Computed values

| formula | symmetry | system | method | result | measured |
|---|---|---|---|---|---|
| W2GeSi3 | Cmmm | (010) surface, 11.9 Å film | DFT-PBEsol | mean nearest-neighbour distance 2.572 Å; separation of the film's two opposite outermost atomic planes 11.15 Å; separation of the closest pair of atoms 2.465 Å | - |
| ordered Hf$_{0.5}$Ti$_{0.5}$Si$_2$ (010) surface | #38 | 3.6 Å thick layer | DFT-PBE | surface formation energy 1.93 J/m2 | - |
| GeSi2N4 | Pm | S substituting for N (site 5 of 8), 1 in 16 | MACE-MPA-0 (machine-learned potential) | substitutional energy 2.62 eV | - |
| ordered LiSbSe$_{0.5}$S$_{1.5}$ | #6 | - | DFT-PBE | E$_{form}$ -0.64 eV atom⁻¹ | - |
| Cd$_4$Zn$_2$Te$_3$S$_3$ | #5 | - | DFT-r2SCAN | largest normal-mode wavenumber at the simulation cell's Brillouin-zone center 271.7 cm^-1; energy of mixing ΔE$_{mix}$ (reference states: Cd$_2$ZnTe$_3$ and Cd$_2$ZnS$_3$, both in space group C2) 46.69 meV per atom | - |
| tetragonal tungsten disilicide | #139 | - | MACE-MPA-0 (machine-learned potential) | cell volume per atom 13.5 Å³ per atom | volume = 13.48 Å³/atom (diffraction) |
| WMoSi4 | C2/m | - | DFT-PBE | DOS within ~0.2 eV of E$_F$ 0.086 states/eV per atom | - |
| Cd4S3Te | Pmm2 | - | DFT (LDA) | cell volume per atom 25.7 Å³ per atom | - |